Formula; Symmetry; Case; Theory; Remark; Highest Γ-point phonon frequency [1/cm]; experiment
InAl2As2Sb; I-4m2; -; DFT-PBEsol; without LO-TO splitting; 351; -
cuprite (Cu2O); -; ε_biax = +1% in the (001) plane; DFT-PBEsol; without LO-TO splitting; 655; unstrained Cu2O (cuprite, Pn-3m): highest zone-centre phonon 605 cm⁻¹ (single crystal, infrared reflectance with Kramers-Kronig transformation)